{"compound": "Sc3InAl2N6", "space_group": "Amm2", "system": "+2.4% uniaxial strain along [010]", "method": "HSE06 hybrid DFT", "lattice constant a [Å]": 4.402, "lattice constant b [Å]": 4.547, "lattice constant c [Å]": 12.91, "density [g/cm³]": 4.983, "mean distance to the nearest neighbour [Å]": 2.072, "shortest distance from N to its first shell of neighbours [Å]": 1.988}
{"compound": "6R-TaSe2", "space_group": "R3m", "system": "at 4.5 GPa", "method": "r²SCAN+D3(BJ)", "lattice constant a [Å]": 3.412, "lattice constant c [Å]": 36.05, "density [g/cm³]": 9.291, "mean distance to the nearest neighbour [Å]": 2.568, "shortest distance from Se to its first shell of neighbours [Å]": 2.567, "longest distance from Se to its first shell of neighbours [Å]": 2.574, "experiment": "TaSe2 (2H, P63/mmc) at ambient pressure: density 8.66 g/cm³; TaSe2 (6R, R3m) at ambient pressure: a = 3.455 Å"}
{"compound": "orthorhombic Ag3Sn", "method": "r2SCAN meta-GGA", "lattice constant a [Å]": 4.819, "lattice constant b [Å]": 6.045, "lattice constant c [Å]": 5.170, "density [g/cm³]": 9.754, "mean distance to the nearest neighbour [Å]": 2.952, "shortest distance from Ag to its first shell of neighbours [Å]": 2.947, "experiment": "a = 4.78, b = 5.968, c = 5.184 Å (diffraction, on the paper's own axes), density 9.83 g/cm³ (aged filings)"}
{"compound": "ordered Cd0.2Hg0.8S0.4Se0.6", "space_group": "Imm2", "method": "r2SCAN meta-GGA", "lattice constant a [Å]": 4.309, "lattice constant b [Å]": 4.310, "lattice constant c [Å]": 30.25, "density [g/cm³]": 7.187, "mean distance to the nearest neighbour [Å]": 2.622}
{"compound": "C10H8Br2Cl2N2Pt", "space_group": "P-1", "method": "r²SCAN+D3(BJ)", "lattice constant a [Å]": 3.939, "lattice constant b [Å]": 8.304, "lattice constant c [Å]": 10.13, "density [g/cm³]": 3.012, "mean distance to the nearest neighbour [Å]": 1.327, "shortest distance from C to its first shell of neighbours [Å]": 1.080}
{"compound": "Bi2TeSeS", "space_group": "C2/m", "method": "rev-vdW-DF2", "lattice constant a [Å]": 19.83, "lattice constant b [Å]": 4.199, "lattice constant c [Å]": 7.253, "density [g/cm³]": 7.295, "mean distance to the nearest neighbour [Å]": 2.929, "β of the conventional cell [°]": 98.17}
{"compound": "ordered CdS0.5Se0.25Te0.25", "space_group": "P-4m2", "method": "HSE06 hybrid DFT", "lattice constant a [Å]": 4.333, "lattice constant c [Å]": 12.21, "density [g/cm³]": 5.218, "mean distance to the nearest neighbour [Å]": 2.616}
{"compound": "V5Ir", "space_group": "Cmmm", "system": "-1.5% biaxial strain in the (100) plane", "method": "r2SCAN meta-GGA", "lattice constant a [Å]": 4.366, "lattice constant b [Å]": 12.34, "lattice constant c [Å]": 2.914, "density [g/cm³]": 9.453, "mean distance to the nearest neighbour [Å]": 2.503, "shortest distance from V to its first shell of neighbours [Å]": 2.485}
{"compound": "CaPdAgSn2", "space_group": "F222", "system": "I-4m2 ordering", "method": "r2SCAN meta-GGA", "lattice constant a [Å]": 6.457, "lattice constant b [Å]": 6.532, "lattice constant c [Å]": 11.23, "density [g/cm³]": 6.895, "mean distance to the nearest neighbour [Å]": 2.857}
{"compound": "RuMo3", "space_group": "P21/m", "method": "r2SCAN meta-GGA", "lattice constant a [Å]": 5.433, "lattice constant b [Å]": 2.745, "lattice constant c [Å]": 8.237, "density [g/cm³]": 10.52, "mean distance to the nearest neighbour [Å]": 2.649, "β of the conventional cell [°]": 90.84}
{"compound": "InGa6N4As3", "space_group": "R3m", "system": "biaxially strained by +1% in the (0001) plane", "method": "r2SCAN meta-GGA", "lattice constant a [Å]": 3.618, "lattice constant c [Å]": 62.13, "density [g/cm³]": 5.757, "mean distance to the nearest neighbour [Å]": 2.075, "shortest distance from As to its first shell of neighbours [Å]": 2.336, "longest distance from As to its first shell of neighbours [Å]": 2.626}
{"compound": "Cr6PdGa", "space_group": "Pm-3", "method": "r2SCAN meta-GGA", "lattice constant a [Å]": 4.581, "mean distance from the Cr site to its 14 nearest neighbours [Å]": 2.663}
{"compound": "URh2Si2", "space_group": "I4/mmm", "system": "biaxially strained by +2.4% in the (110) plane", "method": "DFT (PBEsol)", "lattice constant a [Å]": 3.991, "lattice constant c [Å]": 10.25, "density [g/cm³]": 10.17, "mean distance to the nearest neighbour [Å]": 2.535, "shortest distance from Si to its first shell of neighbours [Å]": 2.413, "longest distance from Si to its first shell of neighbours [Å]": 2.414, "experiment": "unstrained URh2Si2 (ThCr2Si2 type, I4/mmm): a = 4.009, c = 10.025 Å"}
{"compound": "Ni2In-type Mn2Sn", "system": "without spin polarization", "method": "DFT (PBEsol)", "lattice constant a [Å]": 4.349, "lattice constant c [Å]": 4.996, "density [g/cm³]": 9.278, "mean distance to the nearest neighbour [Å]": 2.498, "experiment": "Mn2Sn (filled NiAs (B8) type, P63/mmc): a = 4.385, c = 5.504 Å (Mn-saturated at 475 C, X-ray diffraction)"}
{"compound": "InAl2", "space_group": "P-3m1", "method": "r2SCAN meta-GGA", "lattice constant a [Å]": 3.009, "lattice constant c [Å]": 7.445, "density [g/cm³]": 4.800, "mean distance to the nearest neighbour [Å]": 2.883, "shortest distance from In to its first shell of neighbours [Å]": 3.009, "longest distance from In to its first shell of neighbours [Å]": 3.137}
{"compound": "PdSn4", "space_group": "Ccce", "system": "+1% biaxial strain in the (001) plane", "method": "r2SCAN meta-GGA", "lattice constant a [Å]": 6.548, "lattice constant b [Å]": 11.78, "lattice constant c [Å]": 6.298, "density [g/cm³]": 7.946, "mean distance to the nearest neighbour [Å]": 2.812, "shortest distance from Sn to its first shell of neighbours [Å]": 2.812, "experiment": "PdSn4 (Ccce): a = 6.441 Å (298 K, Bond X-ray diffractometry, on the paper's own axes)"}
{"compound": "Ta2NiAs", "space_group": "P21/m", "system": "biaxially strained by +2% in the (100) plane", "method": "r2SCAN meta-GGA", "lattice constant a [Å]": 5.046, "lattice constant b [Å]": 3.652, "lattice constant c [Å]": 7.193, "density [g/cm³]": 13.27, "mean distance to the nearest neighbour [Å]": 2.445, "shortest distance from Ta to its first shell of neighbours [Å]": 2.553}
{"compound": "ordered Pd2AgZn0.5Hg0.5", "space_group": "P4/mmm", "method": "r2SCAN meta-GGA", "lattice constant a [Å]": 4.263, "lattice constant c [Å]": 7.025, "density [g/cm³]": 11.80, "mean distance to the nearest neighbour [Å]": 2.740}
{"compound": "delafossite PdCoO2", "space_group": "R-3m", "method": "r2SCAN meta-GGA", "lattice constant a [Å]": 2.825, "lattice constant c [Å]": 17.75, "density [g/cm³]": 8.009, "mean distance to the nearest neighbour [Å]": 1.919, "shortest distance from Co to its first shell of neighbours [Å]": 1.892, "longest distance from Co to its first shell of neighbours [Å]": 1.892, "experiment": "a = 2.831, c = 17.746 Å (delafossite 3R, hexagonal setting, powder X-ray diffraction)"}
{"compound": "Zr4Ag", "space_group": "C2/m", "method": "r2SCAN meta-GGA", "lattice constant a [Å]": 11.09, "lattice constant b [Å]": 3.264, "lattice constant c [Å]": 7.823, "density [g/cm³]": 7.137, "mean distance to the nearest neighbour [Å]": 2.983, "β of the conventional cell [°]": 129.0}
{"compound": "ordered In0.75Ga0.25As0.5Sb0.5", "space_group": "Pmm2", "system": "under uniaxial strain of -1% in the [010] direction", "method": "r2SCAN meta-GGA", "lattice constant a [Å]": 4.392, "lattice constant b [Å]": 4.370, "lattice constant c [Å]": 12.56, "density [g/cm³]": 5.565, "mean distance to the nearest neighbour [Å]": 2.650, "shortest distance from As to its first shell of neighbours [Å]": 2.557}
{"compound": "lithium hexafluorotitanate (Li2TiF6)", "space_group": "P42/mnm", "method": "r2SCAN meta-GGA", "lattice constant a [Å]": 4.606, "lattice constant c [Å]": 8.855, "density [g/cm³]": 3.107, "mean distance to the nearest neighbour [Å]": 1.903, "shortest distance from F to its first shell of neighbours [Å]": 1.878, "longest distance from F to its first shell of neighbours [Å]": 2.049, "experiment": "a = 4.63 Å (trirutile)"}
{"compound": "ordered NiSe1.5S0.5", "space_group": "C2/m", "system": "C2/m ordering, 42% unlike pairs", "method": "r²SCAN+D3(BJ)", "lattice constant a [Å]": 11.48, "lattice constant b [Å]": 3.495, "lattice constant c [Å]": 11.48, "density [g/cm³]": 6.220, "mean distance to the nearest neighbour [Å]": 2.318, "β of the conventional cell [°]": 116.4}
{"compound": "C5H5N3O", "space_group": "P-1", "system": "external pressure of 8 GPa", "method": "r²SCAN+D3(BJ)", "lattice constant a [Å]": 4.705, "lattice constant b [Å]": 5.357, "lattice constant c [Å]": 8.939, "density [g/cm³]": 1.998, "mean distance to the nearest neighbour [Å]": 1.142, "shortest distance from N to its first shell of neighbours [Å]": 1.010, "experiment": "C5H5N3O (P-1): a = 5.216, b = 5.723, c = 9.926 Å (295 K, high-resolution powder X-ray diffraction, on the paper's own axes)"}
{"compound": "Hf2Nb3MoN6", "space_group": "Amm2", "system": "biaxially strained by -3% in the (001) plane", "method": "r2SCAN meta-GGA", "lattice constant a [Å]": 5.408, "lattice constant b [Å]": 2.913, "lattice constant c [Å]": 15.87, "density [g/cm³]": 10.84, "mean distance to the nearest neighbour [Å]": 2.166, "shortest distance from Hf to its first shell of neighbours [Å]": 2.195}
{"compound": "IrRhSi2", "space_group": "P21/m", "method": "r2SCAN meta-GGA", "lattice constant a [Å]": 5.559, "lattice constant b [Å]": 3.157, "lattice constant c [Å]": 6.341, "density [g/cm³]": 10.48, "mean distance to the nearest neighbour [Å]": 2.409, "β of the conventional cell [°]": 90.19}
{"compound": "Ta2Ir", "space_group": "I4/mmm", "system": "under uniaxial strain of -2% in the [001] direction", "method": "r2SCAN meta-GGA", "lattice constant a [Å]": 2.913, "lattice constant c [Å]": 11.87, "density [g/cm³]": 18.27, "mean distance to the nearest neighbour [Å]": 2.776, "shortest distance from Ir to its first shell of neighbours [Å]": 2.776, "longest distance from Ir to its first shell of neighbours [Å]": 2.913}
{"compound": "mitrofanovite Pt3Te4", "space_group": "R-3m", "system": "external pressure of 2 GPa", "method": "r2SCAN meta-GGA", "lattice constant a [Å]": 3.992, "lattice constant c [Å]": 35.70, "density [g/cm³]": 11.08, "mean distance to the nearest neighbour [Å]": 2.640, "shortest distance from Pt to its first shell of neighbours [Å]": 2.605, "longest distance from Pt to its first shell of neighbours [Å]": 2.731, "experiment": "Pt3Te4 (R-3m) at ambient pressure: a = 3.988, c = 35.39 Å (diffraction)"}
{"compound": "Ca4Ni4Al", "space_group": "C2/m", "method": "r2SCAN meta-GGA", "lattice constant a [Å]": 10.60, "lattice constant b [Å]": 4.104, "lattice constant c [Å]": 8.896, "density [g/cm³]": 3.817, "mean distance to the nearest neighbour [Å]": 2.589, "β of the conventional cell [°]": 108.3}
{"compound": "NbMoSi2C4", "space_group": "P3m1", "method": "DFT (PBEsol)", "lattice constant a [Å]": 3.161, "lattice constant c [Å]": 21.82, "density [g/cm³]": 5.155, "mean distance to the nearest neighbour [Å]": 1.938}
{"compound": "stannite Cu2ZnGeSe4", "space_group": "I-42m", "method": "r2SCAN meta-GGA", "lattice constant a [Å]": 5.579, "lattice constant c [Å]": 11.19, "density [g/cm³]": 5.541, "mean distance to the nearest neighbour [Å]": 2.405, "shortest distance from Ge to its first shell of neighbours [Å]": 2.413, "longest distance from Ge to its first shell of neighbours [Å]": 2.413, "experiment": "a = 5.61, c = 11.047 Å (stannite, 300 K), density 5.5 g/cm³ (tetragonal stannite, observed)"}
{"compound": "TiWAl10", "space_group": "P312", "system": "biaxially strained by +1% in the (0001) plane", "method": "DFT (PBEsol)", "lattice constant a [Å]": 4.951, "lattice constant c [Å]": 8.909, "density [g/cm³]": 4.403, "mean distance to the nearest neighbour [Å]": 2.757, "shortest distance from Ti to its first shell of neighbours [Å]": 2.788, "longest distance from Ti to its first shell of neighbours [Å]": 2.859}